First-principles data

hybrid DFT (HSE06) gives MgZrN2(100) [Pnma] (9.6 Å film) a computed smallest direct gap of 2.793 eV.
hybrid DFT (HSE06) gives MgZn3SSe3(11-20) [P3m1] (6.0 Å film) a computed smallest direct gap of 3.477 eV.
GW (G0W0@PBE) predicts that Ca2V2O7 [C2/m] has a computed smallest direct gap of 6.053 eV. Measurements on Ca2V2O7 (P-1) find a band gap of 2.67 eV (powder, UV-visible absorption edge).
DFT (LDA) predicts that the (11-20) surface of LiLuTe2 [P-3m1] (6.3 Å film) has a computed smallest direct gap of 1.267 eV.
hybrid DFT (HSE06) gives MgCdTe2 [R3m] a computed smallest direct gap of 2.084 eV.
hybrid DFT (HSE06) gives LiTlZnSe2(010) [C2/m] (4.1 Å film) a computed smallest direct gap of 3.229 eV.
DFT (r2SCAN) predicts that MgCd3Te4(010) [Cm] (6.9 Å film) has a computed smallest direct gap of 2.444 eV.
EV93 predicts that Ga3Al2N3P2(11-20) [R3m] (6.8 Å film) has a computed smallest direct gap of 1.310 eV.